Simulation summary

1. cubic CsGeBr₃: GW (G₀W₀@LDA) theoretical electronic band gap 1.34 eV
2. Co2Ni3Si10 (Immm), +2% biaxial strain in the (001) plane: PBEsol theoretical electronic band gap 0.00 eV
3. Bi₂S₃, isolated sheet: HSE06@PBE theoretical electronic band gap 1.69 eV
4. Ni₂CoTiSi₄ (No. 6): WC theoretical electronic band gap 0.00 eV
5. δ3-MoN, at 10 GPa: PBE theoretical electronic band gap 0.00 eV; vs experiment: MoN (P63mc) at ambient pressure: band gap 0 eV (a metal, no gap)
6. Ta₂O₅ (No. 139), at 2.5 GPa: PBEsol theoretical electronic band gap 1.62 eV; vs experiment: Ta2O5 (phase not stated) at ambient pressure: band gap 4.0 eV
7. MgZnSSe (P3m1), +2.4% biaxial strain in the (0001) plane, other dimensions held: HSE06@PBE theoretical electronic band gap 2.84 eV
8. HgZnAsBr (No. 156): HSE06 (remark: doubtful: the step to a band edge, which was taken from another method's bands, may not hold here) theoretical electronic band gap 0.00 eV
9. ordered Hf₀.₅Ti₀.₅O₂ (No. 115): PBEsol theoretical electronic band gap 2.36 eV; vs experiment: Hf0.5Ti0.5O2 (orthorhombic, Pbcn): optical gap 3.42 eV (film, annealed, indirect allowed transition, XPS Hf:Ti 0.38:0.62, optical absorption)
10. Zr₂CaBaO₆ (No. 123), on the lattice of BaSrZr2O6: PBE0@PBE theoretical electronic band gap 5.83 eV
11. RbO₄Cl (No. 216), +2.4% biaxial strain in the (001) plane: GW (G₀W₀@PBE) theoretical electronic band gap 8.37 eV
12. TiSiO₄ (No. 31): HSE06 theoretical electronic band gap 3.17 eV